PET-OMat-S+D3(BJ) (machine-learned potential) gives InGaSeTe (space group R3m) a volume per atom of 29.4 A^3/atom.
Measurements on unstrained AlAgTe2 (chalcopyrite, I-42d) find a = 6.309, c = 11.85 Å (298 K). DFT (PBE) predicts that chalcopyrite AlAgTe2 (biaxially strained by +2.25% in the (001) plane) has a unit cell dimension a of 6.553 Å, a unit-cell edge length c of 11.88 Å, a theoretical density of 5.079 g/cm^3, an average nearest-neighbor distance ⟨dNN⟩ of 2.712 Å, a d_min(Te–first shell) of 2.669 Å and a distance from tellurium to the furthest atom in its first coordination sphere of 2.839 Å.
PBE+U gives Fe17Gd2B2 (space group C2/m, No. 12) a net magnetic moment μ of 1.05 μ_B/atom.
As measured, MoB2 (hexagonal, P6/mmm) has a formation enthalpy of -96.2 kJ/mol (298 K). PW91 predicts that MoB2 (space group P63/mmc, No. 194) has a formation energy per atom of -0.43 eV per atom.
PET-OMat-S (machine-learned potential) gives PbGeSTe (space group R3m, No. 160) a volume per atom of 28.2 A^3/atom.
PBE+D3(BJ) gives Sn4Se5S3 (space group Cm) (+4.5% uniaxial strain along [001]) a volume per atom of 25.4 A^3/atom.
As measured, TaN (P6/mmm) has a volume of 11.31 Å³/atom (diffraction). DFT (PBE) predicts that delta-TaN has a volume per atom of 10.8 A^3/atom.
SevenNet-0 (machine-learned potential) gives AsNbO4 (space group Cmmm, No. 65) (remark: without LO-TO splitting) a highest-frequency Γ mode without LO–TO splitting of 522 1/cm.
MACE-MPA-0 (machine-learned potential) predicts that Ti2KCP (space group P4mm, No. 99) (biaxially strained by -2.25% in the (110) plane) has a softest optical mode frequency at q = 0 (negative if unstable) of 93.18 1/cm.
MACE-MPA-0 (machine-learned potential) predicts that AgCuIn2 (space group Pmm2) (at 16 GPa) has a volume per atom of 17.0 A^3/atom.
GFN1-xTB (tight binding) gives W4S5Se3 (space group Cm) (Cm order with 45% unlike pairs) a computed E_gap of 1.53 eV.
r2SCAN meta-GGA predicts that Ge2SeTe (space group Cm, No. 8) (Cm ordering, 56% unlike pairs) has a theoretical density of 5.610 g/cm^3, an average nearest-neighbor distance ⟨dNN⟩ of 2.661 Å, a unit cell dimension a of 13.65 Å, a unit-cell parameter b of 4.060 Å, a unit-cell edge length c of 11.98 Å and an angle β between the conventional lattice vectors a and c of 109.7 deg.
Experiment gives unstrained CuCl (F-43m) a hole mass of 2 m_e (from emission band temperature shift, exciton-electron collision emission). RPBE predicts that wurtzite CuCl (space group P63mc) (-1.6% uniaxial strain along [1-100]) has a reciprocal of the direction-averaged inverse hole effective mass of 1.058 m0, a strain energy of 0.581 meV/atom and a σ (uniaxial, tension positive) of -0.461 GPa.
DFT (PBE) predicts that Co3Te4 (space group Fd-3m) (+1% biaxial strain in the (001) plane) (remark: doubtful) has a strain energy of 1.439 meV/atom and a spin polarization P close to the Fermi level of -10.89 %.
r2SCAN meta-GGA predicts that rhombohedral MoS2 (biaxially strained by +1% in the (0001) plane) has a computed E_gap of 0.83 eV.
SevenNet-0 (machine-learned potential) gives HfZr2SiO8 (space group Cm) a softest optical mode frequency at q = 0 (negative if unstable) of -345.9 1/cm.
r2SCAN meta-GGA predicts that Mg3CdZn4O8 (space group Pm) has an electron effective mass of 0.25 m0.
LDA (VWN) gives AlBNAs (space group P-6m2, No. 187) (biaxially strained by -0.5% in the (0001) plane) an electron effective mass of 0.24 m0.
r2SCAN+D3(BJ) predicts that AlGaP2 (space group P-4m2, No. 115) has a volume per atom of 20.3 A^3/atom.
DFT (PBEsol) gives VNbTaN3 (space group P-6m2, No. 187) (P-6m2 ordering, 14% unlike pairs) (remark: doubtful: it includes the strain energy of another functional's geometry) an E − E(P3m1 ordering) of -0.327 meV/atom.
MACE-MPA-0 (machine-learned potential) gives CuAgZr4 (space group C2/m, No. 12) (biaxially strained by +1.5% in the (010) plane) a strain energy of 4.363 meV/atom and a mean in-plane normal stress in the tension-positive convention of 2.254 GPa.
PET-OMat-S (machine-learned potential) gives GeSi4C5 (space group R3m, No. 160) (remark: without LO-TO splitting) a highest-frequency Γ mode without LO–TO splitting of 903 1/cm.
PET-OMat-S (machine-learned potential) predicts that θ-CuGa2 (using the Al2Cu cell parameters) has a Hill-averaged shear modulus GH of 24.85 GPa, a polycrystalline Young's modulus (Hill) of 67.88 GPa, a C11 of 134.5 GPa, a C12 of 39.23 GPa, a C13 of 75.77 GPa and a C33 of 110.8 GPa.
Experiment gives Te (trigonal chain structure, P3121) a bulk modulus of 19.4 GPa (high-pressure x-ray diffraction). DFT (PBEsol) predicts that Te (space group Pm-3m, No. 221) has a bulk modulus B of 60 GPa.
DFT (PBEsol) predicts that In4Sb3P (space group P-43m) has a softest optical mode frequency at q = 0 (negative if unstable) of 42.76 1/cm.
DFT (PBEsol) gives InBAsP (space group Pmn21, No. 31) (biaxially strained by -2.4% in the (001) plane) a unit cell dimension a of 3.602 Å, a unit-cell parameter b of 7.415 Å, a unit-cell edge length c of 5.430 Å, a theoretical density of 5.301 g/cm^3, an average nearest-neighbor distance ⟨dNN⟩ of 2.113 Å and a d_min(In–first shell) of 2.475 Å.
DFT-LDA gives Fe2BiScO6 (space group R3, No. 146) (biaxially strained by -3% in the (0001) plane) a net magnetic moment μ of 0.58 μ_B/atom.
GFN1-xTB (tight binding) predicts that SnGa8GeO16 (space group P-1, No. 2) has a volume per atom of 11.5 A^3/atom.
PET-OMat-S (machine-learned potential) predicts that TaAs (space group I41md, No. 109) (biaxially strained by -0.8% in the (001) plane) has a softest optical mode frequency at q = 0 (negative if unstable) of 122.3 1/cm.
As measured, unstrained SnFeCu2S4 (stannite, I-42m) has a density of 4.4 g/cm³ (average for mineral). DFT (PBE) predicts that SnFeCu2S4 (space group Fmm2, No. 42) (biaxially strained by +3% in the (001) plane) has a unit cell dimension a of 7.960 Å, a unit-cell parameter b of 7.969 Å, a unit-cell edge length c of 10.33 Å, a theoretical density of 4.359 g/cm^3, an average nearest-neighbor distance ⟨dNN⟩ of 2.342 Å and a d_min(Fe–first shell) of 2.309 Å.
HSE03 predicts that ZnMnOS (space group P3m1, No. 156) has a maximum atom-resolved spin moment of 4.561 Bohr magnetons.
SCAN gives MnTiSr2O6 (space group P4/mmm, No. 123) (biaxially strained by -1.6% in the (001) plane) (remark: not the ground state) a maximum atom-resolved spin moment of 2.589 Bohr magnetons.